DFT results

crystal; symmetry; case; method; remark; result; observed
CdZnNI; R3m; on the lattice of MgZnNI; SCAN; -; density of states within about 0.2 eV of the Fermi level 0.076 states/eV per atom; -
nickel disilicide (NiSi2); Fm-3m; -; DFT (LDA); -; "density of states within about 0.2 eV of the Fermi level 0.292 states/eV per atom; mean Fermi velocity 6.600 10⁵ m/s"; -
Cr2Nb2C3; I4/mmm; -; DFT-PBE; -; "density of states within about 0.2 eV of the Fermi level 0.902 states/eV per atom; spin polarisation near the Fermi level 38.28 %; largest spin moment on one atom 0.789 μB"; -
ZrTiN2; P4/mmm; -; WC; -; "density of states within about 0.2 eV of the Fermi level 0.416 states/eV per atom; mean Fermi velocity 7.338 10⁵ m/s"; -
MnFeCo2; P2/m; -; DFT-PBE; doubtful; density of states within about 0.2 eV of the Fermi level 0.903 states/eV per atom; -
Heusler LiAg2Sn; Fm-3m; -; DFT-PBEsol; -; "density of states within about 0.2 eV of the Fermi level 0.228 states/eV per atom; mean Fermi velocity 12.16 10⁵ m/s; shear modulus (Hill average) 21.17 GPa; Young's modulus (Hill average) 58.04 GPa; elastic constant C11 82.34 GPa; elastic constant C12 71.28 GPa"; -
CoPdNi; P3m1; -3% biaxial strain in the (11-20) plane; DFT-r2SCAN; -; "density of states within about 0.2 eV of the Fermi level 1.038 states/eV per atom; mean Fermi velocity 3.340 10⁵ m/s; spin polarisation near the Fermi level -72.35 %; largest spin moment on one atom 2.053 μB"; -
CoNiGeSi; P4mm; -; DFT (LDA); doubtful; density of states within about 0.2 eV of the Fermi level 0.492 states/eV per atom; -
ZrAu2; I4/mmm; -; DFT-PBEsol; -; "density of states within about 0.2 eV of the Fermi level 0.563 states/eV per atom; mean Fermi velocity 2.534 10⁵ m/s"; -
EuCu; Pm-3m; -; DFT-r2SCAN; doubtful; "density of states within about 0.2 eV of the Fermi level 1.191 states/eV per atom; spin polarisation near the Fermi level 47.60 %"; -
IrPtAgAl; P4mm; -; DFT-PBE; -; "density of states within about 0.2 eV of the Fermi level 0.663 states/eV per atom; mean Fermi velocity 4.667 10⁵ m/s; shear modulus (Hill average) 54.71 GPa; Young's modulus (Hill average) 147.6 GPa; elastic constant C11 283.1 GPa; elastic constant C12 80.34 GPa"; -
In2CO; P4/mmm; +2% biaxial strain in the (001) plane; DFT-PBEsol; -; "density of states within about 0.2 eV of the Fermi level 0.163 states/eV per atom; mean Fermi velocity 7.492 10⁵ m/s"; -
Ti2ZrCN2; P3m1; +1% uniaxial strain along [1-100]; DFT-PBEsol; -; "density of states within about 0.2 eV of the Fermi level 0.372 states/eV per atom; energy relative to the unstrained cell 1.354 meV/atom; uniaxial stress, positive in tension 4.250 GPa"; -
Li2TaTe2; P-4m2; on the lattice of Li2VTe2; rSCAN; -; density of states within about 0.2 eV of the Fermi level 1.122 states/eV per atom; -
MnAu2; I4/mmm; -3% biaxial strain in the (001) plane; DFT-PBE; -; "density of states within about 0.2 eV of the Fermi level 0.285 states/eV per atom; mean Fermi velocity 8.949 10⁵ m/s; spin polarisation near the Fermi level 3.39 %; largest spin moment on one atom 4.285 μB"; unstrained MnAu2 (I4/mmm): ordered moment 3.5 μB (for Mn)
Cd2PbZnO4; Amm2; at 6 GPa; PBEsol+D3(BJ); -; density of states within about 0.2 eV of the Fermi level 0.115 states/eV per atom; -
Nb2AlC MAX phase; P6_3/mmc; -2% biaxial strain in the (11-20) plane; DFT-PBE; -; "density of states within about 0.2 eV of the Fermi level 0.394 states/eV per atom; energy relative to the unstrained cell 12.74 meV/atom; mean in-plane stress, positive in tension -7.129 GPa"; -
TiMoN2; P-3m1; at 15 GPa; PW91; -; density of states within about 0.2 eV of the Fermi level 0.268 states/eV per atom; -
FeCoGeSi; P2_1; +0.5% biaxial strain in the (001) plane; DFT-PBE; doubtful; "density of states within about 0.2 eV of the Fermi level 0.347 states/eV per atom; spin polarisation near the Fermi level -48.26 %"; -
AuPdSn2; P-3m1; -; vdW-DF-cx; -; "density of states within about 0.2 eV of the Fermi level 0.355 states/eV per atom; mean Fermi velocity 9.816 10⁵ m/s"; -
CoIrCuAl; I-4m2; -; DFT-PBEsol; -; "density of states within about 0.2 eV of the Fermi level 0.950 states/eV per atom; mean Fermi velocity 2.605 10⁵ m/s; spin polarisation near the Fermi level -40.12 %; largest spin moment on one atom 1.354 μB"; -
ZrNb3N4; R-3m; at 6 GPa; DFT-r2SCAN; doubtful; density of states within about 0.2 eV of the Fermi level 0.434 states/eV per atom; -
RhPt; R-3m; +1.6% biaxial strain in the (0001) plane, other dimensions held; DFT-PBE; -; "density of states within about 0.2 eV of the Fermi level 1.839 states/eV per atom; mean Fermi velocity 3.947 10⁵ m/s; energy relative to the unstrained cell 13.43 meV/atom; mean in-plane stress, positive in tension 8.487 GPa"; -
rocksalt vanadium monoxide; -; on the lattice of VN; DFT (LDA); -; "density of states within about 0.2 eV of the Fermi level 1.039 states/eV per atom; mean Fermi velocity 4.895 10⁵ m/s; largest spin moment on one atom 0.000 μB"; -